At the r2SCAN level, Al2MgSrZn [#119] (on the lattice of SrMgZnGa2) shows a bulk resistivity at room temperature of 13 μΩ cm.

At the PBEsol level, PtV [#123] shows a mean atomic volume of 14 Å³/atom. Measurements on it find a volume of 14.08 Å³/atom (diffraction).

According to HSE06, CdAl4P4Te [R3m] has a calculated band-gap energy of 0.8 eV.

According to SevenNet-0 (machine-learned potential), V5Mo3 [Cmmm] (remark: doubtful: it relaxed to a cell whose proportions differ from the given one's by over 8%) has a formation energy of -0.1 eV atom⁻¹.

According to MACE-MPA-0 (machine-learned potential), Al4As5Ga2Sb [#146] has a mean atomic volume of 24 Å³/atom.

According to r2SCAN, Rb2CuAuO4 [Amm2] (remark: doubtful) has a hole eff. mass (directional harmonic avg.) of 2.188 m0.

At the OFR2 level, BiLa2O2PPd2 [#99] (at 10 GPa) shows an average DOS within approximately ±0.2 eV of the Fermi level of 0.422 states/eV per atom.

At the r2SCAN level, O2SnZn [#141] (remark: doubtful: the gap is so narrow that the bands may be inverted) shows a hole eff. mass (directional harmonic avg.) of 0.136 m0.